Computed values

PBEsol gives Al2NP [R-3m] (remark: without LO-TO splitting) a top optical phonon of 488 cm⁻¹. PBEsol gives KScO2 (potassium scandium oxide) [R-3m] (remark: without LO-TO splitting) a top optical phonon of 520 cm⁻¹. PBEsol predicts that ferroelectric lithium tantalate [R3c] (remark: without LO-TO splitting) has a top optical phonon of 906 cm⁻¹. r²SCAN predicts that WC-type niobium nitride [P-6m2] (remark: without LO-TO splitting) has a top optical phonon of 535 cm⁻¹. LAK predicts that B2AsSb [P-4m2] (+2.4% biaxial strain in the (001) plane) (remark: without LO-TO splitting) has a top optical phonon of 650 cm⁻¹. PBEsol predicts that ZrCoP [F-43m] (remark: without LO-TO splitting) has a top optical phonon of 303 cm⁻¹. PET-OMAD-S (machine-learned potential) predicts that L11 NiCu [R-3m] (remark: without LO-TO splitting) has a top optical phonon of 291 cm⁻¹. PET-OMAD-S (machine-learned potential) predicts that B1 calcium sulfide (at 3 GPa) (remark: without LO-TO splitting) has a top optical phonon of 253 cm⁻¹. When CaS (Fm-3m) at ambient pressure is measured, the highest zone-centre phonon is 232 cm⁻¹ (infrared spectroscopy). PBEsol gives cesium hafnium iodide [Fm-3m] (remark: without LO-TO splitting) a top optical phonon of 151 cm⁻¹. PBEsol predicts that the Nb-Ru-Pt-Cu compound NbRuPtCu [P4mm] (remark: without LO-TO splitting) has a top optical phonon of 234 cm⁻¹. RPBE gives beta-CoGa (at the lattice parameters of CoAl) (remark: without LO-TO splitting) a top optical phonon of 240 cm⁻¹. PET-OMat-S (machine-learned potential) gives Pb2SnSSe2 [I4mm] (remark: without LO-TO splitting) a top optical phonon of 170 cm⁻¹.